Simulation summary

SrCdZnAs2 (space group P3m1) by PET-OMAD-S (machine-learned potential) (remark: without LO-TO splitting) -> highest zone-center phonon 192 cm⁻¹
Au (space group I4/mmm), (001) surface, 5.7 Å film by GGA-PBEsol (remark: doubtful) -> mean distance to the nearest neighbour 2.753 Å, shortest distance between two atoms 2.753 Å
Li2TaNbO6 (space group R3) by GGA-PBEsol -> calculated band gap 3.5 eV
In2Al3P4As (11-20) (space group R3m), 8.0 Å film by GGA-PBEsol -> calculated smallest direct gap 1.539 eV
TaW3Si8 (0 1 0) (space group Cmmm), 7.9 Å film by LDA -> work function 4.5 eV
LuLaTe6, Se_{Te} defect (next to 1 La and 4 Lu) in a sheet, under +2.4% of biaxial strain in its plane, 16.7% Se by LDA+SOC (remark: doubtful) -> density of states within about 0.4 eV of the Fermi level 0.310 states/eV per atom
GaAl2As3, film with its surfaces parallel to the (100) planes, about 8 Å thick ({110} on the underlying cubic axes) by GGA-PBEsol -> calculated band gap 1.1 eV
LiCNS (space group P63mc), Pb_{Li} defect, 1 in 8 by GGA-PBE (remark: doubtful) -> net spin moment of the cell 0.111 μB, largest spin moment on one atom 0.008 μB
cubic zinc indium sulfide (space group Fd-3m) by HSE06@PBE -> calculated band gap 2.1 eV; vs experiment: band gap = 2.0 eV (powder, UV-vis absorption edge)
tetragonal calcium carbide (1 1 0), 16.2 Å film by LAK -> ionization energy 5.2 eV
theta-alumina (1 0 0), 22.9 Å film by r²SCAN -> electron affinity 2.0 eV; vs experiment: Al2O3 (phase not stated): electron affinity = 1.92 eV
TiSnS2Se2 (space group P2/m), two-dimensional structure, 1 layer by PBE+D3(BJ) -> mean distance to the nearest neighbour 2.528 Å, height between the outermost atoms 3.271 Å, lattice constant a 3.533 Å, lattice constant b 6.416 Å
IrRhAl2 (1 1 0) (space group P4/mmm), 10.5 Å film by LDA -> density of states within about 0.2 eV of the Fermi level 0.382 states/eV per atom
ordered Zr0.5Ti0.5Si2 (space group Amm2), neutral V_{Si} defect (site 3 of 4), 54-atom cell by GGA-PBE -> density of states within about 0.4 eV of the Fermi level 0.269 states/eV per atom
HfSn2S6 (space group R-3), two-dimensional structure, 1 layer by HSE06@PBE -> calculated band gap 2.0 eV
SiRu (space group P4/mmm), under -0.8% of biaxial strain in the (001) plane by GGA-PBEsol -> lattice constant a 2.886 Å, lattice constant c 2.926 Å